DFT results

formula	space group	theory	remark	result	expt.
NaSbS₂	Cc, #9	r2SCAN+rVV10	-	magnetization M 0.0 μ_B/atom	-
DyWN2	C2/m	DFT (r2SCAN)	-	E_form -0.8 eV atom⁻¹	-
ZrCu	Pm3̄m, #221	DFT (r2SCAN)	-	magnetization M 0.4 μ_B/atom	-
LaZn₂P₂	P3̄m1, #164	DFT (r2SCAN)	-	r2SCAN plasma frequency 3.98 eV; ρ(300 K) for 8 nm × 8 nm wire from r2SCAN 46.5 μΩ-cm; r2SCAN electron-phonon resistivity at 77 K in the Ziman approximation 8.30 μΩ-cm; relative temperature coefficient of the electron-phonon resistivity, d(ln ρ)/dT, at 300 K 0.36 % per K; electron transport lifetime τtr at 300 K (Drude model, r2SCAN) 6.2 fs; resistivity anisotropy ρ_max/ρ_min (r2SCAN) 7.45	-
Hf2CSb2	P-3m1	r2SCAN+rVV10, from the Fermi surface	-	average Drude plasma frequency 5.44 eV	-
B1 ScAs	-	DFT (r2SCAN)	-	cell volume per atom 21 Å³/atom	volume = 20.39 Å³/atom (diffraction)
K₄ZnP₂	R3̄m, #166	r2SCAN+rVV10	-	E_form -0.5 eV atom⁻¹	-
CsGaO2	I-42d	DFT (r2SCAN)	-	density 5.48 g/cm3; decomposition energy ΔEd (compound minus competing phases) 12 meV per atom; cohesive energy 4.28 eV atom⁻¹	-
AsOBr	Pbcm, #57	r2SCAN+rVV10	-	highest Γ-point phonon frequency without LO–TO splitting 751 cm⁻¹; frequency of the most intense Raman mode in the 120–400 cm⁻¹ range 239 cm⁻¹; scattering efficiency S of the strongest band at Raman shifts from 120 to 400 cm⁻¹ 1519.2 10⁻⁹ per cm and steradian; combined scattering efficiency of all Raman peaks from 120 to 400 cm⁻¹ (longitudinal optical phonons omitted) 1687.2 10⁻⁹ per cm and steradian; Raman area ratio A_peak/A_total (strongest peak within 120–400 cm⁻¹ over full spectrum) 34 %	-
PdAg₂	I4/mmm, #139	isotropic Eliashberg theory in r2SCAN	-	r2SCAN superconducting transition temperature from isotropic Eliashberg theory 0.0 K	-
Na₃AlF₆	R3, #146	DFT (r2SCAN)	without LO-TO splitting	ω_max(Γ) 581 cm⁻¹	Na3AlF6 (P21/c): highest zone-centre phonon = 608 cm⁻¹ (powder, 295 K, ATR infrared)
LaNiGe₂Si	Imm2, #44	DFT (r2SCAN)	-	density 6.76 g/cm3; cohesive energy 4.83 eV atom⁻¹; DOS at EF 0.215 per eV per atom	-
TaWO₅(ClO₂)	P1̄, #2	r2SCAN+rVV10	-	cell volume per atom 14 Å³/atom	-
Mg₅CdAs	P4/mmm, #123	r2SCAN+rVV10	-	cell volume per atom 22 Å³/atom	-
PtNbNBr₄	C2, #5	r2SCAN+rVV10	-	theoretical energy band gap 0.6 eV	-
Tl₂LaTe₃	P3̄m1, #164	r2SCAN+rVV10	-	cell volume per atom 36 Å³/atom	-